Calculated properties

crystal  symmetry  system  lab value  method  remark  result
ordered Cd0.75Zn0.25S0.25Se0.75  Cm  +1% biaxial strain in the (001) plane  -  HSE06@PBE  -  calculated smallest direct gap 1.537 eV
TiSi5N8  F-43m  -  -  rSCAN  doubtful  direction-averaged hole mass mh (harmonic mean) 0.850 m_0
AgH4GaO4  P2/m  -  -  PBE+D3  -  calculated smallest direct gap 0.963 eV
ordered Ca0.5Ba0.5ZrO3  P4mm  -  -  PBE  -  ΔE relative to P4/mmm -7.31 meV/atom
LiPt2S3  R-3m  -  -  PBEsol  -  C13 28.48 GPa; C33 53.60 GPa; C44 4.13 GPa; VRH Poisson's ratio 0.366
demicheleite-(I) (BiSI)  -  -  band gap 1.5 eV (powder, room-temperature diffuse reflectance)  HSE06@PBE  -  calculated band gap 2.50 eV
ordered Zn0.875Hg0.125Se0.75Te0.25  Amm2  -  -  PET-OMAD-S (machine-learned potential)  -  ΔHf -0.53 eV/atom
Al3Se2S  Cm  -  -  LDA  -  direction-averaged hole mass mh (harmonic mean) 0.440 m_0